Task: estimate the r2SCAN+U result for Rb2UCl5F [Cm].
Answer: mean atomic volume 32 Å³/atom

Experiment gives C5H2F2N2O3 (P21/c) a volume of 11.48 Å³/atom (295 K, diffraction).
Task: estimate the r2SCAN+rVV10 result for C5H2F2N2O3 [P21/c].
Answer: mean atomic volume 10 Å³/atom

Task: estimate the r2SCAN meta-GGA result for Na4Np3PuS8 [R-3m].
Answer: mean atomic volume 24 Å³/atom

Task: estimate the r2SCAN meta-GGA result for Ni2PdPtTe6 [R3].
Answer: mean atomic volume 23 Å³/atom

Task: estimate the r2SCAN meta-GGA result for LaSc2Cu6 [P6/mmm].
Answer: mean atomic volume 17 Å³/atom

Experimentally, K3DyV2O8 (P-3m1) has a volume of 16.38 Å³/atom (293 K, diffraction).
Task: estimate the r2SCAN meta-GGA result for K3DyV2O8 [P-3m1].
Answer: mean atomic volume 16 Å³/atom

Q: What does r2SCAN meta-GGA give for FeOsTe4 [P2/m]?
A: The mean atomic volume is 22 Å³/atom.

Task: estimate the r2SCAN meta-GGA result for Y4GaSe2S [P2/m].
Answer: mean atomic volume 24 Å³/atom

Q: What does r2SCAN meta-GGA give for Cr3CoNi12 [P4/mmm]?
A: The mean atomic volume is 11 Å³/atom.

Task: estimate the r2SCAN+rVV10 result for Ti2PSe2 [R-3m].
Answer: mean atomic volume 19 Å³/atom

Task: estimate the r2SCAN meta-GGA result for Hf2RuPdBi2 [I-42d].
Answer: mean atomic volume 22 Å³/atom

Task: estimate the r2SCAN meta-GGA result for FrHgSn [Cm].
Answer: mean atomic volume 40 Å³/atom

Q: What does r2SCAN+rVV10 give for Cs2LiRuI6 [P-3m1]?
A: The mean atomic volume is 38 Å³/atom.

Task: estimate the r2SCAN meta-GGA result for NaCr3V2Se8 [C2/m].
Answer: mean atomic volume 21 Å³/atom

Task: estimate the r2SCAN meta-GGA result for Sc3Ni6Si2 [Im-3m].
Answer: mean atomic volume 14 Å³/atom

Q: What does r2SCAN meta-GGA give for ordered FeGa0.5Al0.5 [P4/mmm]?
A: The mean atomic volume is 13 Å³/atom.

Task: estimate the r2SCAN meta-GGA result for Ta6RhSn [Pm-3].
Answer: mean atomic volume 18 Å³/atom

Task: estimate the r2SCAN meta-GGA result for FePt5 [P-62m].
Answer: mean atomic volume 15 Å³/atom

Q: What does r2SCAN meta-GGA give for Zr4Fe3Ru [P4/mmm]?
A: The mean atomic volume is 16 Å³/atom.

Task: estimate the r2SCAN meta-GGA result for Li3TlRh2O6 [C2/m].
Answer: mean atomic volume 10 Å³/atom

When SrTeO4 (Pbcn) is measured, the volume is 15.40 Å³/atom (295 K, diffraction).
Task: estimate the r2SCAN meta-GGA result for SrTeO4 [I41/a].
Answer: mean atomic volume 15 Å³/atom

Q: What does r2SCAN meta-GGA give for Hf2ZrNiPd3As4 [Pm]?
A: The mean atomic volume is 18 Å³/atom.

Task: estimate the r2SCAN meta-GGA result for LaPdAlN [P4/nmm].
Answer: mean atomic volume 17 Å³/atom

Q: What does r2SCAN+rVV10 give for FrReCl6 [C2/c]?
A: The mean atomic volume is 28 Å³/atom.

Q: What does r2SCAN meta-GGA give for Mg3IrPd2 [Cmmm]?
A: The mean atomic volume is 15 Å³/atom.

Task: estimate the r2SCAN meta-GGA result for Sc6RuAl3 [P21/m].
Answer: mean atomic volume 20 Å³/atom

Task: estimate the r2SCAN meta-GGA result for Li2Ag2MgF6 [C2/m].
Answer: mean atomic volume 12 Å³/atom

Q: What does r2SCAN meta-GGA give for BaCa5Ag6 [Cmmm]?
A: The mean atomic volume is 27 Å³/atom.

Task: estimate the r2SCAN meta-GGA result for Sc5AgZn4 [P4/mmm].
Answer: mean atomic volume 19 Å³/atom

Q: What does r2SCAN meta-GGA give for PtAgAu2 [P4/mmm]?
A: The mean atomic volume is 17 Å³/atom.

Task: estimate the r2SCAN+rVV10 result for C26H28O2S4 [P-1].
Answer: mean atomic volume 9 Å³/atom

Q: What does r2SCAN meta-GGA give for Co2Sn3 [R-3c]?
A: The mean atomic volume is 19 Å³/atom.